Computed values

L10 CuNi by GGA-PBEsol -> volume per atom 10.8 A^3/atom
AlGaN2 (space group R3m) by GGA-PBEsol -> mass per unit volume 4.430 g/cm³, average distance from each atom to its closest neighbor 1.741 Å, lattice parameter a 3.112 Å, lattice parameter c 16.73 Å, mean bond length between the N site and its 4 nearest neighbours 1.848 Å
Ni3Ru3Ta2 (space group Pmmm) by LAK -> E_f -0.26 eV atom⁻¹
GeO6Si2 (space group C222) by GGA-PBE -> volume per atom 14.9 A^3/atom
HfN3Nb2 (space group I4/mmm) by DFT-LDA -> average DOS within approximately ±0.2 eV of the Fermi level 0.417 states/eV per atom
HfO8SiZr2 (space group C222) by MACE-MPA-0+D3(BJ) (machine-learned potential) -> bulk modulus 183 GPa
GeMg2O6Ti (space group Cc) by r2SCAN meta-GGA -> hole eff. mass (directional harmonic avg.) 3.758 m_0
BrMn2P (space group P3m1) by r2SCAN meta-GGA -> electronic density of states at the Fermi level N(EF) 0.267 states/eV per atom, mean carrier speed at the Fermi energy 1.651 10⁵ m/s, largest on-site spin moment 4.020 Bohr magnetons
RuO2 (space group P42/mnm) by GGA-PBE -> average DOS within approximately ±0.2 eV of the Fermi level 0.577 states/eV per atom
scheelite-type AsCeO4 by GGA-PBEsol -> volume per atom 12.7 A^3/atom; vs experiment: AsCeO4 (P21/c): volume = 13.64 Å³/atom (293 K, diffraction)
BaMgSeTe (space group R3m), at the lattice parameters of BaMgSTe by GGA-PBE -> average distance from each atom to its closest neighbor 2.989 Å, mean bond length between the Se site and its 6 nearest neighbours 3.050 Å
SSeZn2 (space group P-4m2), ε_biax = +1.6% in the (110) plane by revPBE+D3 -> E(ε) − E(0) 2.266 meV atom⁻¹, average in-plane normal stress (+ tensile, − compressive) 0.958 GPa